formula & symmetry & expt. & functional & result \\
\hline
AuUGe & No. 194 & volume 21.16 Å³/atom (diffraction) & DFT-r2SCAN & volume per atom 22.2 A^3/atom \\
HfAl4C4 & P-3m1 & - & DFT-r2SCAN & mean Bader atomic volume of hafnium 11.2 Å3; mean Bader atomic volume of aluminum 4.3 Å3; mean Bader atomic volume of carbon 19.1 Å3 \\
PbZnYb & No. 186 & - & DFT-r2SCAN & second-order elastic constant C$_{11}$ 99.3 GPa; second-order elastic constant C$_{12}$ 45.2 GPa; second-order elastic constant C$_{13}$ 28.4 GPa; second-order elastic constant C$_{33}$ 73.2 GPa; second-order elastic constant C$_{44}$ 45.1 GPa \\
La3Y5S8 & R-3m & - & DFT-r2SCAN & real part of the dielectric function at 633 nm -5.0; imaginary part of the dielectric function at 633 nm 2.4 \\
InTeS$_2$ & No. 166 & - & r2SCAN+rVV10 & mean Bader charge on indium atoms 1.42 e; mean Bader charge on tellurium atoms 0.37 e; mean Bader charge on sulfur atoms -0.90 e \\
Ca5Ni & Pnma & - & DFT-r2SCAN & mean Bader atomic volume of calcium 26.8 Å3; mean Bader atomic volume of nickel 65.4 Å3 \\
In$_5$Co$_2$Nb$_4$ & No. 10 & - & DFT-r2SCAN & 4d orbital population per Nb atom (occupied states) 4.4; niobium 4d band centre (filled states only, Fermi level at zero) -2.38 eV; 3d orbital population per Co atom (occupied states) 7.7; cobalt 3d band centre (filled states only, Fermi level at zero) -2.57 eV; 5s orbital population per In atom (occupied states) 1.0; indium 5s band centre (filled states only, Fermi level at zero) -6.26 eV \\
InTlCl$_2$ & No. 38 & - & DFT-HSE06 & calculated band gap 2.05 eV \\
Fe$_4$Ag$_3$CaO$_{12}$ & No. 204 & - & DFT-HSE06 & calculated band gap 0.00 eV \\
Cm$_6$WO$_{12}$ & No. 148 & - & DFT-r2SCAN & largest on-site spin moment (sphere-integrated) 6.29 Bohr magnetons \\
Er(IO$_3$)$_3$·2H$_2$O & No. 2 & - & r2SCAN+rVV10 & second-order elastic constant C$_{45}$ -0.8 GPa; second-order elastic constant C$_{46}$ 0.9 GPa; second-order elastic constant C$_{56}$ 4.0 GPa \\
Ga$_9$Fe$_2$La$_3$ & No. 71 & - & DFT-r2SCAN & Fe-site V$_{zz}$ -4.01 ×10²¹ V/m²; η of the EFG at Fe 0.32 \\
CdNa$_2$Cl$_4$ & No. 55 & - & r2SCAN shifted to the HSE06 gap & long-wavelength refractive index 1.70; optical dielectric constant 2.90; optical constant n at 589 nm 1.73; long-wavelength refractive-index anisotropy 0.007; Δn at 589 nm 0.008; Abbe number (ν$_d$) 40 \\
Ga$_2$Pt$_3$La & No. 191 & - & DFT-r2SCAN & mean Bader atomic volume of lanthanum 21.0 Å3; mean Bader atomic volume of platinum 21.4 Å3; mean Bader atomic volume of gallium 12.3 Å3 \\
Al$_2$Au$_2$Ba & No. 139 & - & DFT-r2SCAN & volume per atom 23.5 A^3/atom \\
Sn$_2$AgCa$_8$ & No. 12 & - & DFT-r2SCAN & ħω_p 2.23 eV; rms band velocity at the Fermi level 3.57 ×10⁵ m/s; ρ$_{0λ}$ product 36.8 ×10⁻¹⁶ Ω m²; lowest plasma frequency ω$_p$ 1.81 eV; max. plasma freq. 2.75 eV; resistivity × MFP along the best axis 24.3 ×10⁻¹⁶ Ω m² \\
NbIn2 & P4/mmm & - & DFT-r2SCAN & mean Bader charge on niobium atoms 0.40 e; mean Bader charge on indium atoms -0.20 e \\
NiZr$_2$P & No. 11 & - & DFT-r2SCAN & real part of the dielectric function at 633 nm 3.4; imaginary part of the dielectric function at 633 nm 16 \\
Sr2Zn3Al4Si & P-4m2 & - & DFT-r2SCAN & real part of the dielectric function at 633 nm 3.0; imaginary part of the dielectric function at 633 nm 27 \\
AuGdSe$_2$ & No. 113 & - & r2SCAN shifted to the HSE06 gap & calculated absorption edge offset above E$_g$ 0.26 eV; E$_{onset}$ (direct absorption, α = 10/μm) 2.39 eV; direct contribution to the absorption coefficient at 589 nm 5.8 per μm; maximum theoretical PV efficiency for a 0.5-micrometer-thick absorber (direct absorption only) 25.2 % \\
MgRa$_2$P$_2$ & No. 36 & - & r2SCAN+rVV10 shifted to the HSE06 gap & long-wavelength refractive index 2.79; optical dielectric constant 7.79; optical constant n at 589 nm 3.35; long-wavelength refractive-index anisotropy 0.102; Δn at 589 nm 0.219; E$_{onset}$ (direct absorption, α = 1/μm) 1.70 eV \\
Co$_2$BaGeP & No. 107 & - & DFT-r2SCAN & width of the hyperbolic frequency range 0.00 eV; mean imaginary dielectric constant ε₂ due to interband transitions at wavelengths of 800 to 2500 nm 23 \\
Pd$_4$MgCa$_3$ & No. 123 & - & DFT-r2SCAN & shear modulus of elasticity 24.8 GPa; Young's modulus of elasticity 66.3 GPa; Poisson's ratio (μ) 0.34; mass per unit volume 5.91 g/cm³; bulk modulus B 67.1 GPa; elastic anisotropy (universal index) 0.50 \\
Zn$_7$Au$_4$La$_3$ & No. 12 & - & DFT-r2SCAN & second-order elastic constant C$_{44}$ 34.9 GPa; second-order elastic constant C$_{55}$ 20.9 GPa; second-order elastic constant C$_{66}$ 24.7 GPa; second-order elastic constant C$_{15}$ -5.2 GPa; second-order elastic constant C$_{25}$ -6.4 GPa; second-order elastic constant C$_{35}$ 1.4 GPa \\